Calculated properties

- PtPd3 (I4/mmm, tetragonal): r²SCAN density 14.26 g cm⁻³, ⟨dNN⟩ 2.764 Å, unit-cell edge length a 3.922 Å, lattice parameter c 7.790 Å, min. NN distance for Pt 2.764 Å
- SrHfP2O8 (C2/m, monoclinic): MACE-MPA-0 (machine-learned potential) (remark: without LO-TO splitting) ω_max(Γ) 1152 cm^-1
- YPt2Ga3 (P6/mmm, hexagonal): PET-MAD-S 1.6 (machine-learned potential) arithmetic mean of the Voigt and Reuss shear moduli 52.76 GPa, Young's modulus (Voigt–Reuss–Hill average) 138.0 GPa, elastic stiffness coefficient c11 181.7 GPa, elastic stiffness coefficient c12 75.91 GPa, elastic stiffness coefficient c13 80.37 GPa, elastic stiffness coefficient c33 254.7 GPa
- RbCl2F (P4/mmm): PBEsol (remark: doubtful) directionally averaged hole effective mass (harmonic mean) 2.277 m_e
- In4GaAlN6 (P3m1, trigonal): GFN1-xTB (tight binding) elastic stiffness coefficient c44 26.28 GPa, isotropic Poisson ratio (VRH) 0.327, Vickers hardness (empirical model) 4.862 GPa, longitudinal sound speed in the polycrystalline material 4.711 km/s, transverse elastic wave velocity in the polycrystal 2.387 km/s, Debye temperature from elastic constants 318.3 K
- Ag2HgBr2I2 (P1, triclinic), +1.5% biaxial strain parallel to (010): PBEsol (remark: without LO-TO splitting) ω_max(Γ) 146 cm^-1
- CaZr2Ir2 (I4/mmm, tetragonal): rev-vdW-DF2 lowest zone-center optical phonon frequency (negative if imaginary) 95.47 cm^-1
- YZr2Ni2 (I4/mmm, tetragonal): PBEsol+DMFT computed bandgap energy 0.00 eV
- MgGa2SnN4 (I-42m): WC electron band mass 0.13 m_e
- Fe2Co (P-3m1), +3% biaxial strain in the (0001) plane: PET-OMat-S (machine-learned potential) lowest zone-center optical phonon frequency (negative if imaginary) 174.4 cm^-1
- Fe4Sn3 (I4/mmm, tetragonal): HSE06 enthalpy of formation 0.14 eV atom⁻¹
- MgCdZn2S4 (I-42m, tetragonal): r2SCAN+D3(BJ)-ATM directionally averaged hole effective mass (harmonic mean) 0.487 m_e
- Li2HfCl6 (R-3, rhombohedral): LDA ε(0) 7.5
- Au2CuSn (R3m): PET-OMAD-S (machine-learned potential) bulk elastic modulus 100 GPa
- Mg2SSe (R-3m), at 10 GPa: r²SCAN volumetric strain -10.32 %
- La2TaNb3Ir4 (C222, orthorhombic): HSE06 enthalpy of formation -0.69 eV atom⁻¹
- Ag2Ga2S3Te (C2, monoclinic), (010) biaxial strain, ε∥ = +1.5%, ε⊥ = 0: revPBE0 (remark: without LO-TO splitting) ω_max(Γ) 330 cm^-1
- Si2Al3 (R-3m, rhombohedral), lattice parameters set to Ga2Al3 values: r²SCAN ⟨dNN⟩ 2.783 Å, average Si-site bond length (12 nearest neighbors) 2.845 Å
- Cs2Rb2BeAsP (R3m, rhombohedral), +2.25% biaxial strain parallel to (0001): PBEsol (remark: without LO-TO splitting) ω_max(Γ) 809 cm^-1
- ZrNb4 (R-3m, rhombohedral): OFR2 volume 18.5 Å³/atom
- Al3B4N7 (R3m, rhombohedral): r²SCAN lowest zone-center optical phonon frequency (negative if imaginary) 118.1 cm^-1, average κL at 300 K 40.62 W/mK, κL perpendicular to c at 300 K 40.80 W/mK, c-axis lattice thermal conductivity at 300 K 40.25 W/mK, lattice thermal conductivity (κxx + κyy + κzz)/3 at 300 K with one isotope per element 41.46 W/mK
- tetragonal SiS2 (I-42d), +0.8% biaxial strain in the (001) plane: PBEsol E(ε) − E(0) 0.131 meV atom⁻¹, average in-plane normal stress (+ tensile, − compressive) 0.180 GPa
- TiPd3 (I4/mmm, tetragonal): HSE06 enthalpy of formation -0.74 eV atom⁻¹; vs measured: TiPd3 (P63/mmc): formation enthalpy -260 kJ/mol
- IrCuZn4Si2 (P-6m2, hexagonal): LDA volume 13.8 Å³/atom